SnHfCa$_3$O$_7$ in I4mm, No. 107 / HSE / calculated band gap: 4.73 eV
TiY$_3$O in Pm-3m, No. 221 / r²SCAN / calculated band gap: 0.00 eV
Bi$_2$Sb$_2$S$_3$Te$_3$ in P2/m, No. 10 / DFT-LDA / calculated band gap: 0.00 eV
Hf$_3$Sr$_4$O$_{10}$ in I4/mmm, No. 139 / B3LYP / calculated band gap: 5.60 eV
1T-titanium disulfide in P-3m1, No. 164, +2% uniaxial strain along [0001], other dimensions held / rev-vdW-DF2 / calculated band gap: 0.00 eV [lab value: unstrained TiS2 (C6 (CdI2 type), P-3m1): optical gap = 0.7 eV (298 K, near-stoichiometric, slightly Ti-rich)]
stannite Cu2HgSiTe4 in I-42m, +1% uniaxial strain along [100] / HSE / calculated band gap: 0.82 eV
MoCa$_2$SeO$_8$ in I-4, No. 82, +1.8% shear strain between [110] and [001] / r²SCAN+rVV10 / calculated band gap: 4.36 eV
Mo$_3$Se$_4$Te$_2$ in P3m1, No. 156, at 3 GPa / evGW0@r²SCAN / calculated band gap: 1.18 eV
Al$_6$CuRh$_5$ in Cmmm, No. 65 / WC / calculated band gap: 0.00 eV
Zn$_2$PtGe in P6$_3$/mmc, No. 194, +1.5% biaxial strain in the (0001) plane / r²SCAN / calculated band gap: 0.00 eV
nickel molybdate in Cmcm, No. 63, spins up-down-up-down / HSE / calculated band gap: 4.37 eV [lab value: NiMoO4 (monoclinic alpha-NiMoO4, C2/m): band gap = 2.35 eV (powder, UV-Vis absorption)]
Sr2RuPbO6 in P4/mmm / GGA-PBEsol / calculated band gap: 0.00 eV